Pd₅AuBi₄ [Immm, No. 71], applied [010]–[001] shear of +0.75% | PET-OMAD-S (machine-learned potential) | strain energy 0.040 meV atom⁻¹ | shearing stress (τ) 0.090 GPa
C₄Cl₂F₆Te [C2/c, No. 15] | r²SCAN+D3(BJ) (remark: doubtful) | reciprocal of the direction-averaged inverse hole effective mass 3.055 m0
Al2MoO6 [P-31m] | DFT-PBEsol | reciprocal of the direction-averaged inverse hole effective mass 0.774 m0 | G_Hill 167.0 GPa | VRH Young's modulus 409.5 GPa | stiffness matrix element C11 448.1 GPa | stiffness matrix element C12 142.8 GPa
As₂O₅ [P6₃/mmc, No. 194] | r²SCAN+D3(BJ) (remark: doubtful) | reciprocal of the direction-averaged inverse hole effective mass 1.822 m0
Fe2Co2Sn [R-3m] | PET-OMat-S (machine-learned potential) (remark: without LO-TO splitting) | highest-frequency Γ mode without LO–TO splitting 244 cm-1
Ta₃NbN₄ [Imm2, No. 44], +0.5% isotropic strain within the (010) plane | DFT-PBEsol | calculated E_gap 0.00 eV
VSe₂ [P6₃mc, No. 186], at the lattice parameters of TaSe₂ | DFT (LDA) | calculated E_gap 0.00 eV
AuNiS₂ [C2/c, No. 15] | vdW-DF2 (remark: doubtful: it includes the strain energy of another functional's geometry) | E_form -0.19 eV per atom
Ru₂PtNiAl₄ [P4mm, No. 99], at the lattice parameters of Ru₂CoNiAl₄ | DFT-r2SCAN | stiffness matrix element C33 417.4 GPa | stiffness matrix element C44 134.5 GPa | ν (Hill average) 0.296 | aggregate compressional wave velocity VP 6.683 km/s | transverse wave speed cT in a polycrystalline solid 3.599 km/s | θD^el 516.0 K
Ba₂GaAgO₄ [P4/mmm, No. 123] | DFT-HSE06 | E_form -2.02 eV per atom
MnCoNi14 [Amm2] | DFT-HSE06 | D(E) averaged from about 0.4 eV below to about 0.4 eV above EF 0.315 states/eV per atom | spin polarisation of the electronic states near the Fermi level -26.81 % | maximum local spin moment 3.834 Bohr magnetons
Mn₄Fe₅Si₃ [Imm2, No. 44] | HISS | calculated E_gap 0.00 eV
TiTaV₂C₄ [C2/m, No. 12] | DFT-r2SCAN | mean distance between the titanium site and the 6 closest atoms 2.161 angstrom
BaYbCu2Se2F2 [P4mm] | DFT-PBEsol (remark: doubtful: the pseudopotential, basis or grid may have caused an error) | strong-absorption onset (α = 10 μm⁻¹) 2.766 eV
MgHgZn₃Te₅ [Imm2, No. 44] | DFT-PBEsol | cell volume per atom 30.3 Å^3/atom
YCuO₃ [R3̄c, No. 167] | DFT-PBEsol | lowest optical-branch frequency at the BZ center (negative for an imaginary mode) 29.54 cm-1
Mn7Ga [I4/mmm] | DFT-PBEsol | cell volume per atom 10.9 Å^3/atom
K₄AuCuAsP [Cm, No. 8], external pressure of 1 GPa | DFT-HSE06 | me* 0.37 m0
C₁₄H₄S₁₂ [P2₁, No. 4], uniaxial strain ∥ [100]: -2.4% | r²SCAN+D3(BJ) | cell volume per atom 15.6 Å^3/atom [measured: unstrained C14H4S12 (P21): volume = 16.21 Å³/atom (210 K, diffraction)]
LiNi₂ [Pnma, No. 62], at the lattice parameters of MgNi₂ | DFT-PBEsol | calculated E_gap 0.00 eV
HFeOSe [Pm], -2% biaxial strain in the (010) plane | DFT-PBEsol | cell volume per atom 12.3 Å^3/atom
RbNa₂Li₃P₂ [R3̄m, No. 166] | TASK (remark: doubtful) | me* 0.48 m0
Co₂Au₅Si [Pbam, No. 55] | DFT-r2SCAN | magnetic moment 0.37 Bohr magnetons per atom
LiLuCl₄ [I4₁/a, No. 88], +2.4% equibiaxial strain in (100), other strain components zero | DFT-HSE06 | calculated Eg (direct) 6.301 eV
Ti7GaN2 [Fm-3m] | DFT-r2SCAN | E_form -0.96 eV per atom
PdSe [Fm-3m] | RPA@r²SCAN | E_form -0.21 eV per atom
InAg₂Sb [P4/mmm, No. 123] | PET-OMAD-S (machine-learned potential) (remark: doubtful: the cell is unstable against strain in DFT) | stiffness matrix element C11 70.17 GPa | stiffness matrix element C12 94.64 GPa | stiffness matrix element C13 32.91 GPa | stiffness matrix element C33 139.0 GPa | stiffness matrix element C44 -7.59 GPa
SnReS₄ [C2/m, No. 12] | LDA+SOC | magnetic moment 0.05 Bohr magnetons per atom
ScAgS₂O₈ [C2/m, No. 12] | TPSS | median of the optical transition energies 10.45 eV
W₂MoSiC₄ [P3m1, No. 156], P3m1 configuration, 30% heteroatomic pairs | DFT (LDA) (remark: doubtful: it includes the strain energy of another functional's geometry) | energy difference ΔE with respect to the P3m1 arrangement having 20% dissimilar-atom pairs -0.012 meV atom⁻¹
RaCrS₂ [P4/nmm, No. 129], +1.5% isotropic strain within the (001) plane | HISS | maximum local spin moment 3.492 Bohr magnetons
Mn₃Co₄Pt [P4̄m2, No. 115] | SevenNet-0 (machine-learned potential) (remark: without LO-TO splitting) | highest-frequency Γ mode without LO–TO splitting 228 cm-1